EAM (force field) run on Au [Fm-3m], +3% uniaxial strain along [110] finished: mean atomic volume = 18.0 Å³/atom; vs measured: unstrained Au (Fm-3m): volume 16.88 Å³/atom (293 K, diffraction)
r2SCAN+rVV10 run on CdNiC₂O₆ [#148], +2% biaxial strain in the (0001) plane finished: mean atomic volume = 10.1 Å³/atom